Na5Ga3F14 (P21/c): theory against experiment

Volume. Experiment gives 12.42 Å³/atom (293 K, diffraction). Calculations give 12.2 Å³/atom with r²SCAN.